Simulation summary

Formula; Space group; experiment; Theory; Result
R-Nb₂O₅; -; "Nb2O5 (P2/m): shear modulus = 58.5 GPa (polycrystal, 295 K, sonic resonance); Nb2O5 (phase not stated): Young's modulus = 171 GPa (ceramic, 298 K, extrapolated to zero porosity)"; r²SCAN; "shear modulus 55 GPa; Young's modulus 148 GPa"
FeNbTe₃; P2₁/m, No. 11; -; r²SCAN; "shear modulus 15 GPa; Young's modulus 36 GPa"
Ag₂GaAlTe₄; I-4, No. 82; -; r2SCAN+rVV10; "shear modulus 17 GPa; Young's modulus 46 GPa"
Ti₃V₂O₉; C2/c, No. 15; -; r2SCAN+U; "shear modulus 100 GPa; Young's modulus 260 GPa"
Rb₂Sb₃Te₆; C2/m, No. 12; -; r2SCAN+rVV10; "shear modulus 12 GPa; Young's modulus 30 GPa"
YCuTe₂; P3m1, No. 156; -; r2SCAN+rVV10; "shear modulus 27 GPa; Young's modulus 69 GPa"
SrMg₄Sn₂; P4₂/mnm, No. 136; -; r²SCAN; "shear modulus 24 GPa; Young's modulus 61 GPa"
BiSc3Te2; R-3m; -; r2SCAN+D4; "shear modulus 39 GPa; Young's modulus 98 GPa"
NaZn3V4O12; R-3; -; r2SCAN+U; "shear modulus 114 GPa; Young's modulus 290 GPa"
Ge2Te3; C2; -; r2SCAN+D4; "shear modulus 8 GPa; Young's modulus 21 GPa"
MnAl3; Pm-3m; -; r²SCAN; shear modulus 65 GPa
ordered MgSe₀.₂S₀.₈; R-3m, No. 166; -; r²SCAN; "shear modulus 55 GPa; Young's modulus 133 GPa"
NiHfBr₆; R3, No. 146; -; r2SCAN+U; "shear modulus 7 GPa; Young's modulus 18 GPa"
InB₃O₆; Ibam, No. 72; -; r²SCAN; "shear modulus 61 GPa; Young's modulus 161 GPa"
ZrTe5; Cmcm; Young's modulus = 110 GPa (orthorhombic, single crystal, 298 K, approximate value, flexural, vibrating reed); r2SCAN+rVV10; "shear modulus 12 GPa; Young's modulus 32 GPa"
ordered Cd₀.₂Zn₀.₈Se; I-4m2, No. 119; -; r2SCAN+rVV10; "shear modulus 25 GPa; Young's modulus 67 GPa"
Ni₂Zn₃Si; Fd-3m, No. 227; -; r²SCAN; "shear modulus 72 GPa; Young's modulus 186 GPa"
Gd5Te7; P-1; -; r²SCAN; "shear modulus 24 GPa; Young's modulus 58 GPa"
FeVSbO₆; P4₂nm, No. 102; -; r2SCAN+U; "shear modulus 114 GPa; Young's modulus 293 GPa"
Ba₅(BO₃)₃(CN); C222₁, No. 20; -; r²SCAN; "shear modulus 22 GPa; Young's modulus 60 GPa"
Hf4Zr3N8; C2/m; -; r²SCAN; "shear modulus 172 GPa; Young's modulus 418 GPa"
CrVO4-type VPO4; Cmcm; -; r2SCAN+U; "shear modulus 69 GPa; Young's modulus 173 GPa"
Pd2Cu5Ga; P4/mmm; -; r²SCAN; "shear modulus 65 GPa; Young's modulus 172 GPa"
CuHg₂GaS₄; I-4, No. 82; -; r2SCAN+rVV10; "shear modulus 23 GPa; Young's modulus 62 GPa"
Y₃Rh₃Ga₈; Immm, No. 71; -; r²SCAN; "shear modulus 56 GPa; Young's modulus 143 GPa"
Sc2V3O8; C2; -; r²SCAN; "shear modulus 57 GPa; Young's modulus 150 GPa"
Ca₅Mo₂N₇; P-1, No. 2; -; r²SCAN; "shear modulus 42 GPa; Young's modulus 108 GPa"
CaPd₂As; Pnma, No. 62; -; r²SCAN; "shear modulus 32 GPa; Young's modulus 86 GPa"
CuBeGaSe₃; I-42d, No. 122; -; r2SCAN+rVV10; "shear modulus 38 GPa; Young's modulus 98 GPa"
Y2(CN2)3; R-3c; -; r²SCAN; "shear modulus 22 GPa; Young's modulus 61 GPa"
In3Se4; R-3m; -; GGA-PBEsol; "shear modulus 17 GPa; Young's modulus 44 GPa"
Rb₂Te₂; P-62m, No. 189; -; r2SCAN+rVV10; "shear modulus 7 GPa; Young's modulus 17 GPa"